PBE+D3(BJ) run on TeSe (P3221), P substituting for Se, under +1.6% of biaxial strain in the (0001) plane, 1 in 12 finished: lattice constant a = 4.234 Å, lattice constant c = 10.80 Å, mean distance from the doped site to its 2 nearest neighbours = 2.570 Å, change in volume per atom = -1.766 %
WC run on D03 Fe3Ni finished: volume = 11.3 Å³/atom
TPSS run on β-InGaO3, (100) face, film thickness 12.7 Å (remark: doubtful: it includes the strain energy of another functional's geometry) finished: surface energy = 0.41 J/m2
r²SCAN+rVV10 run on MoReS4 (C2/m), sheet, 1 layer finished: density of states within about 0.2 eV of the Fermi level = 0.482 states/eV per atom
DFT-PBE run on Ga2Al3AsSb4 (Imm2), (100) face, film thickness 8.7 Å finished: electron affinity = 4.14 eV
PET-OMAD-S (machine-learned potential) run on indium gallium aluminum nitride InGaAlN3 (P3m1) finished: volume = 12.4 Å³/atom
DFT-PBE run on GeCSi6 (Cm) finished: density of states within about 0.4 eV of the Fermi level = 0.053 states/eV per atom
AM05 run on Sn (tin) (Imma), (100) face, film thickness 5.8 Å (remark: doubtful: the k-mesh, or the interpolation on it, may be too coarse) finished: density of states within about 0.2 eV of the Fermi level = 0.699 states/eV per atom
DFT-PBE run on LaCu2Ge2 (I4/mmm), (100) surface, 8.5 Å film finished: mean distance to the nearest neighbour = 2.589 Å, distance between the film's outermost nuclei = 6.692 Å, shortest distance between two atoms = 2.423 Å
DFT-PBEsol run on ordered Mg0.5Zn0.5O (Pmmm) finished: formation energy = -2.10 eV/atom
SevenNet-0 (machine-learned potential) run on intermetallic IrCuAl4 (I422) finished: shear modulus (Hill average) = 10.93 GPa, Young's modulus (Hill average) = 31.75 GPa, elastic constant C11 = 133.3 GPa, elastic constant C12 = 119.2 GPa, elastic constant C13 = 90.02 GPa, elastic constant C33 = 129.2 GPa
DFT (LDA) run on ScSbSeTe2 (R3m), atomically thin sheet, 2-layer finished: calculated band gap = 0.25 eV
DFT-PBEsol run on intermetallic Ti2CuAl (Pmmm), V_Cu×, supercell of 32 atoms finished: density of states within about 0.4 eV of the Fermi level = 0.994 states/eV per atom
DFT-PBEsol run on MgZnSe2 (R3m), neutral Se vacancy (next to 3 Mg and 1 Zn), 28-atom cell, from the pure elements finished: formation energy = 3.48 eV
HSE06@PBE run on epsilon-gallium telluride finished: calculated band gap = 0.95 eV; vs observed: GaTe (layered, C2/m): band gap = 1.66 eV (300 K)
DFT-PBEsol run on lithium niobium bismuth oxide Li2NbBiO6 (R-3), P_O, 16.7% P-doped finished: calculated widest gap near the Fermi level = 0.393 eV, calculated gap between filled and empty levels = 0.393 eV
DFT-PBEsol run on ordered W0.5Mo0.5Si2 (Cmme) (remark: without LO-TO splitting) finished: highest zone-center phonon frequency = 443 cm-1
DFT-r2SCAN run on cadmium manganese telluride Cd2Mn3Te5 (Cm) (remark: not the ground state) finished: largest spin moment on one atom = 4.449 μB
DFT (LDA) run on HfSSe, atomically thin sheet finished: lattice constant a = 3.617 Å, height between the outermost atoms = 2.999 Å
rev-vdW-DF2 run on tantalum palladium sulfide Ta2PdS6 (C2/m) finished: volume = 19.2 Å³/atom; vs observed: volume = 19.25 Å³/atom (diffraction)
DFT-r2SCAN run on NaLi3Cl4 (Pm-3m) finished: highest zone-centre vibration of the computed cell = 296.3 cm⁻¹
DFT-r2SCAN run on intermetallic Ru5Rh2 (C2/m), (100) face, film thickness 8.8 Å finished: work function = 4.76 eV
DFT-PBEsol run on half-Heusler LiMgP (F-43m), As_P, substitution level 1/16 finished: substitution energy = 0.11 eV
DFT-r2SCAN run on SnSeS (Imma), (110) face, film thickness 8.0 Å finished: calculated band gap = 1.00 eV; vs observed: SnSeS (alloy, P-3m1): band gap = 1.59 eV (nanostructure, diffuse reflectance)
DFT-r2SCAN run on HfTiCSi (Pmc21), (010) face, film thickness 9.6 Å finished: density of states within about 0.2 eV of the Fermi level = 0.451 states/eV per atom
rVV10 run on GePtS2Se2 (P2/m), atomically thin sheet, 1 monolayer finished: ionization energy = 6.06 eV
HSE03 run on BN (boron nitride) (P-6m2), atomically thin sheet, 2-layer (remark: doubtful) finished: ionization energy = 6.52 eV
HSE06@PBE run on Li2Mo6P3Cl3 (Pm), sheet, 1 layer finished: calculated band gap = 0.21 eV
DFT-r2SCAN run on hafnium niobium tin sulfide HfNbSnS6 (P3m1), Cl_S (site 5 of 6), substitution level 1/24 (remark: doubtful: it includes the strain energy of another functional's geometry) finished: substitution energy = -1.09 eV
SevenNet-l3i5 (machine-learned potential) run on ZnCl2 (zinc chloride) (Pna21) (remark: doubtful: it relaxed to a cell whose proportions differ from the given one's by over 8%) finished: formation energy = -1.19 eV/atom; vs observed: formation enthalpy = -415.1 kJ/mol, or -1.434 eV per atom (at 298 K)
rVV10 run on ZrTiP2Cl2 (Pm) finished: lowest optical phonon at the zone centre (negative if imaginary) = 102.7 cm⁻¹
DFT-r2SCAN run on hexagonal diamond silicon (P63/mmc), (11-20) face, 15.3 Å layer with hydrogen surface passivation finished: ionization energy = 4.65 eV